| Compound | Symmetry | System | Functional | Remark | Result | expt. |
|---|---|---|---|---|---|---|
| As3B6InN4 | #44 | -0.8% biaxial strain in the (010) plane | r2SCAN | - | distance from In to its farthest first-shell neighbor 2.126 Å; strain along the (010) plane normal 0.364 % | - |
| Mn2B3 | P63/mmc | - | HISS | - | elastic constant C44 316.8 GPa; Poisson's ratio (Voigt–Reuss–Hill average) 0.213; vL (polycrystal) 10.35 km/s; polycrystalline transverse sound velocity 6.247 km/s; θD from elastic constants 1047 K | - |
| iron nickel boride (Fe2NiB) | #62 | +3% shear strain between [001] and [100] | PBEsol | - | D(E) averaged from about 0.4 eV below to about 0.4 eV above EF 0.882 states/eV per atom; spin polarisation near the Fermi level -13.94 %; largest on-site spin moment 1.846 μ_B; strain energy 2.724 meV per atom; shear stress τ 3.136 GPa | - |
| magnesium gold antimonide (MgAuSb) | #216 | -1% biaxial strain in the (001) plane | r2SCAN | without LO-TO splitting | top zone-centre optical mode 200 cm-1 | - |
| calcium vanadium oxide (CaV2O4) | #227 | - | PBEsol | - | formation energy -2.50 eV/atom | - |
| titanium dioxide(B) | - | +1% uniaxial strain along [100], other dimensions held | PBEsol | - | calculated minimum direct energy gap 2.923 eV | unstrained TiO2 (anatase, I41/amd): smallest direct gap 3.98 eV (experiment quoted from earlier work) |
| intermetallic MgNb2Pt9 | #123 | - | PBEsol | - | formation energy -0.67 eV/atom | - |
| HgGaCl4 | P-1 | +1.2% uniaxial strain along [100] | LDA | - | strain energy 0.278 meV per atom; uniaxial stress (tension positive) 0.288 GPa | - |
| CPb3Si | #46 | - | PBEsol | - | D(E) averaged from about 0.2 eV below to about 0.2 eV above EF 0.306 states/eV per atom | - |
| Bi2PbSe2Te2 | #10 | -1.5% uniaxial strain along [100] | r2SCAN+rVV10 | - | cell volume per atom 31.9 Å³/atom | - |
| Cr5Fe3 | Cmmm | - | LDA | - | D(E) averaged from about 0.2 eV below to about 0.2 eV above EF 1.104 states/eV per atom; spin polarisation near the Fermi level 31.22 %; largest on-site spin moment 1.820 μ_B | - |
| intermetallic Sc4PtNi2Al | #166 | - | r2SCAN | - | density ρ 6.263 g cm⁻³; average nearest-neighbour interatomic distance 2.739 Å; unit-cell edge length a 4.572 Å; c lattice constant 22.81 Å; mean distance d_avg of the 14 nearest atoms from the Al site 2.962 Å | - |
| intermetallic CoNi2Zn | #123 | - | PBEsol | without LO-TO splitting | top zone-centre optical mode 280 cm-1 | - |
| C2H6Zn | #14 | at 3 GPa | HSE06+BSE | - | binding energy of the first direct exciton 0.884 eV; lowest bright exciton energy 4.793 eV; index of refraction at 589 nm (excitons included) 1.978 | - |
| rubidium barium rhodium fluoride (RbBaRhF6) | #216 | - | RS-DDH | - | calculated minimum direct energy gap 6.932 eV | - |
| 1T-palladium diselenide | #164 | +2.4% uniaxial strain along [0001] | LDA | - | cell volume per atom 18.9 Å³/atom | unstrained PdSe2 (Pbca): volume 21.20 Å³/atom (diffraction) |